First-principles data

We ran rVV10 on HfSSe [C2/m] and found that its atomic volume is 25 Å^3/atom.

When AgAlSnSe4 [I-4] is calculated with PET-OMat-S+D3(BJ) (machine-learned potential), the atomic volume is 26 Å^3/atom.

When Ta2WRu [F-43m] is calculated with TPSS, the atomic volume is 16 Å^3/atom.

We ran HSEsol+SOC on Sc4PAsBi2 [P2/m] (at 1 GPa) and found that its atomic volume is 22 Å^3/atom.

We ran PET-MAD-S 1.6 (machine-learned potential) on SrInF5 [P-1] and found that its atomic volume is 16 Å^3/atom.

We ran PBEsol on Zn2Ge2P3Bi [C2] and found that its atomic volume is 22 Å^3/atom.

When InGaN2 [R-3m] (at 3 GPa) is calculated with GFN1-xTB (tight binding), the atomic volume is 12 Å^3/atom.

When TaC [Cmcm] is calculated with r²SCAN, the atomic volume is 12 Å^3/atom. In experiments on TaC (Fm-3m), the volume is 11.04 Å³/atom (diffraction).